tetragonal MnNb<sub>2</sub>O<sub>6</sub> [P4<sub>2</sub>/mnm, tetragonal], fixed CuNb<sub>2</sub>O<sub>6</sub> cell
functional: r²SCAN+rVV10
largest local magnetic moment (spin contribution): 4.167 μB

rhombohedral LiRuPb<sub>2</sub>O<sub>6</sub> [R3, rhombohedral]
functional: DFT-r2SCAN
remark: doubtful: two programs disagree under PBEsol
largest local magnetic moment (spin contribution): 1.422 μB

monoclinic Mg<sub>4</sub>NiO<sub>5</sub> [C2/m, monoclinic], ↑↑↓ spin order
functional: PBEsol+U
largest local magnetic moment (spin contribution): 1.659 μB
ΔE with respect to the FM-start solution: 2.947 meV per Ni atom

monoclinic BaCuCrF<sub>6</sub> [C2, monoclinic]
functional: LDA+U
largest local magnetic moment (spin contribution): 2.948 μB

tetragonal Cs<sub>2</sub>VBr<sub>4</sub>I<sub>2</sub> [I4/mmm, tetragonal]
functional: PBEsol+SOC
largest local magnetic moment (spin contribution): 1.169 μB
maximum on-site orbital magnetic moment (absolute value): 0.125 μB

Rh2O3(II)-type Fe2O3 [Pbcn], -2.25% biaxial strain in the (100) plane
functional: DFT-HSE06
largest local magnetic moment (spin contribution): 4.258 μB
experiment: unstrained Fe2O3 (α, corundum, R-3c): ordered moment 5 μB (for Fe)

rhombohedral BaVH<sub>6</sub> [R-3, rhombohedral]
functional: DFT-HSE06
largest local magnetic moment (spin contribution): 1.034 μB

LiCrTe2 [P-3m1]
functional: PBEsol+SOC
largest local magnetic moment (spin contribution): 3.027 μB
maximum on-site orbital magnetic moment (absolute value): 0.039 μB
experiment: ordered moment 3.09 μB (for Cr, 1.8 K, neutron powder diffraction)

trigonal K<sub>2</sub>BaMnV<sub>2</sub>O<sub>8</sub> [P-3m1, trigonal], (11-20)-plane biaxial strain: +2%
functional: EV93
largest local magnetic moment (spin contribution): 4.439 μB

KRbU2O6 [Fm-3m], +3% uniaxial strain along [111]
functional: sX-LDA
largest local magnetic moment (spin contribution): 1.308 μB

monoclinic Cs<sub>4</sub>IrS<sub>4</sub> [C2/m, monoclinic], under uniaxial strain of +1.5% in the [100] direction
functional: DFT-PBEsol
remark: not the ground state
largest local magnetic moment (spin contribution): 1.234 μB
elastic strain energy: 0.395 meV per atom
uniaxial stress σ (positive in tension): 0.238 GPa

orthorhombic BaMo<sub>2</sub>O<sub>4</sub> [Imma, orthorhombic]
functional: SCAN+rVV10
largest local magnetic moment (spin contribution): 2.264 μB

monoclinic BaTi<sub>2</sub>InO<sub>6</sub> [Cm, monoclinic]
functional: MS-PBEl
largest local magnetic moment (spin contribution): 0.347 μB

Cs2NaMnH6 [P-3m1], -3% biaxial strain in the (0001) plane
functional: B1WC
largest local magnetic moment (spin contribution): 2.111 μB

Cs2NaVClF5 [I4mm], spins alternating (110) planes
functional: DFT-HSE06
largest local magnetic moment (spin contribution): 1.866 μB

BaCaMnO4 [I4mm], +1% uniaxial strain along [001]
functional: DFT-r2SCAN
largest local magnetic moment (spin contribution): 2.562 μB

SrCu3Ge4O12 [Im-3], on the lattice of SrCu3Sn4O12
functional: DFT-HSE06
largest local magnetic moment (spin contribution): 0.738 μB

antifluorite K<sub>2</sub>ReCl<sub>6</sub> [Fm-3m, cubic], under uniaxial strain of +3% in the [001] direction
functional: DFT-HSE06
remark: not the ground state
largest local magnetic moment (spin contribution): 2.614 μB
elastic strain energy: 0.951 meV per atom
uniaxial stress σ (positive in tension): 0.442 GPa
experiment: unstrained K2ReCl6 (Fm-3m): ordered moment 2.6 μB (for Re, 4.2 K)

Ca2VO3 [Immm]
functional: DFT-HSE06
largest local magnetic moment (spin contribution): 2.587 μB

monoclinic KLiMnO<sub>2</sub> [C2/m, monoclinic], alternating spin-up and spin-down (010) planes
functional: DFT-PBEsol
largest local magnetic moment (spin contribution): 3.920 μB
energy relative to the FM-initialized state: -2.24 meV per Mn atom

hexagonal LaCmBr<sub>3</sub>Cl<sub>3</sub> [P-6, hexagonal], under uniaxial strain of -3% in the [11-20] direction
functional: r²SCAN50
largest local magnetic moment (spin contribution): 6.654 μB

PuAl3 [Pm-3m], +1.5% biaxial strain in the (001) plane
functional: rVV10
remark: doubtful: the result may have an error that comes from the set-up or the analysis
largest local magnetic moment (spin contribution): 4.884 μB

rhombohedral Sc<sub>3</sub>FeO<sub>6</sub> [R-3, rhombohedral]
functional: HSE03
remark: not the ground state
largest local magnetic moment (spin contribution): 4.223 μB

LiLa2RuO6 [C2/m], -3.6% biaxial strain in the (001) plane, other dimensions held
functional: DFT-PBEsol
largest local magnetic moment (spin contribution): 1.382 μB
elastic strain energy: 31.50 meV per atom
mean in-plane stress σ<sub>∥</sub> (positive = tensile): -12.83 GPa
experiment: unstrained LiLa2RuO6 (P21/c): ordered moment 2.2 μB (powder, for Ru, neutron diffraction)

hexagonal NpI<sub>3</sub> [P6<sub>3</sub>/m, hexagonal]
functional: HSE06+SOC
remark: not the ground state
largest local magnetic moment (spin contribution): 3.645 μB
maximum on-site orbital magnetic moment (absolute value): 5.530 μB

BaCaRuInO6 [F-43m]
functional: DFT-HSE06
remark: not the ground state
largest local magnetic moment (spin contribution): 1.829 μB

cubic MgCoAl<sub>4</sub>O<sub>8</sub> [F-43m, cubic]
functional: LDA+U
largest local magnetic moment (spin contribution): 2.570 μB

Cu2CrGaO4 [P-3m1], spins up-up-down
functional: DFT-r2SCAN
largest local magnetic moment (spin contribution): 2.858 μB
ΔE relative to the FM-initialised state: -12.38 meV per Cr atom

monoclinic CoFCl [P2<sub>1</sub>/m, monoclinic], up-down-up-down spin configuration
functional: DFT-HSE06
largest local magnetic moment (spin contribution): 2.688 μB
total energy relative to the calculation initialised with parallel magnetic moments: -6.948 meV per Co atom

Ag2Cr3TaS8 [R-3m], spins up-up-down
functional: DFT-HSE06
largest local magnetic moment (spin contribution): 2.980 μB

monoclinic Mn<sub>2</sub>GeCl<sub>6</sub> [C2/m, monoclinic], up-down-up-down spin configuration
functional: CAM-B3LYP
largest local magnetic moment (spin contribution): 4.537 μB
ΔE vs. the calculation with initially parallel spins: -2.413 meV per Mn atom

tetragonal Cd<sub>5</sub>CrNi<sub>2</sub>O<sub>8</sub> [P4/mmm, tetragonal]
functional: HSEsol
largest local magnetic moment (spin contribution): 2.656 μB